Calculated properties

Formula & Symmetry & Case & Theory & Remark & Volume [Å³ per atom] & lab value \\
\hline
CoNiSi2 & P21 & - & DFT-r2SCAN & - & 10.8 & - \\
orthorhombic IrNiZn$_6$ & Pmm2, orthorhombic & - & MACE-MPA-0 (machine-learned potential) & - & 13.7 & - \\
tetragonal Sc$_5$Ga$_3$ & P4/mmm, tetragonal & - & MACE-MPA-0 (machine-learned potential) & doubtful: it relaxed to a cell whose proportions differ from the given one's by over 8% & 20.8 & - \\
rhombohedral HgZn$_3$S$_2$Se$_2$ & R3m, rhombohedral & ε$_{biax}$ = +1% in the (0001) plane & Stillinger-Weber (force field) & - & 22.7 & - \\
V3Mo2 & R-3m & -3% uniaxial strain along [11-20] & DFT-r2SCAN & - & 14.1 & - \\
Y4LuP5 & I4/m, tetragonal & - & OFR2 & - & 22.0 & - \\
Sr2ZrNbO6 & I4/m & - & DFT-r2SCAN & - & 13.5 & - \\
Al2Te3 & R-3c & - & PET-MAD-S 1.6 (machine-learned potential) & - & 27.2 & - \\
trigonal CV$_2$ & P-3m1, trigonal & - & SevenNet-0 (machine-learned potential) & - & 11.0 & CV2 (Pbcn): volume = 10.99 Å³/atom (diffraction) \\
PtMoO4 & P2/c & - & DFT-PBEsol & - & 10.9 & - \\
tetragonal Li$_2$SrSnSe$_4$ & I-42m, tetragonal & - & PET-MAD-S 1.6 (machine-learned potential) & - & 25.6 & - \\
Al4B3N6P & R3m & - & DFT-r2SCAN & - & 9.4 & - \\